{"formula": "Cu2FeAlO5", "sg": "P-1", "xc": "r2SCAN+U", "ρ [g/cm³]": 5.24, "decomposition energy ΔEd (compound minus competing phases) [meV/atom]": 81}
{"formula": "iron phosphate", "sg": "C2, monoclinic", "xc": "r2SCAN+U", "bulk modulus B [GPa]": 59, "experimental value": "FePO4 (P3121): bulk modulus = 24.2 GPa (high-pressure neutron powder diffraction)"}
{"formula": "La2CuSiN4", "sg": "P-1, triclinic", "xc": "r²SCAN", "calculated band gap Eg [eV]": 0.6}
{"formula": "TiGeO3", "sg": "R-3, rhombohedral", "xc": "r²SCAN", "formation enthalpy [eV per atom]": -2.4}
{"formula": "YMnC2", "sg": "Pnma, orthorhombic", "xc": "r²SCAN", "cell volume per atom [Å³/atom]": 12}
{"formula": "MoFe2", "sg": "Fd-3m", "xc": "r²SCAN", "ρ [g/cm³]": 8.85, "cohesion energy [eV per atom]": 4.84, "N(EF) [per eV per atom]": 1.004}
{"formula": "BaMgO2 (01-12) surface", "sg": "P3121, trigonal", "xc": "r²SCAN", "surface energy σ [J/m²]": 1.1}
{"formula": "MnFeSi5", "sg": "P21/m", "xc": "r²SCAN", "cell volume per atom [Å³/atom]": 13}
{"formula": "Mn2HfSe4", "sg": "P-3m1, trigonal", "xc": "r2SCAN+rVV10", "cell volume per atom [Å³/atom]": 25}
{"formula": "Mn5Si3C", "sg": "P63/mcm", "case": "(11-22) surface", "xc": "r²SCAN", "WF [eV]": 4.4}
{"formula": "PrY3H6", "sg": "P-3m1, trigonal", "xc": "r2SCANh", "cell volume per atom [Å³/atom]": 14}
{"formula": "Co3Tl4In3", "sg": "Im-3m", "xc": "r²SCAN", "largest site-resolved magnetic moment [μ_B]": 1.53, "μ_0M_s [T]": 0.00, "magnitude of the spin polarization at the Fermi level [%]": 0.00, "energy advantage of parallel spin alignment over the best alternative arrangement [meV per magnetic atom]": -42.1}
{"formula": "Hf2CuSi3", "sg": "Pmmn", "case": "no spin", "xc": "r²SCAN", "cell volume per atom [Å³/atom]": 16}
{"formula": "Rh2Si (111) surface", "sg": "Fm-3m, cubic", "xc": "GGA-PBEsol", "WF [eV]": 5.0}
{"formula": "V7Cr3B16", "sg": "Pmm2", "xc": "r²SCAN", "ρ [g/cm³]": 5.48, "decomposition energy ΔEd (compound minus competing phases) [meV/atom]": 2, "cohesion energy [eV per atom]": 6.16, "N(EF) [per eV per atom]": 0.39}
{"formula": "FeSnSe3", "sg": "C222, orthorhombic", "xc": "HSE06+D3", "largest site-resolved magnetic moment [μ_B]": 3.43, "μ_0M_s [T]": 0.00, "energy advantage of parallel spin alignment over the best alternative arrangement [meV per magnetic atom]": -100}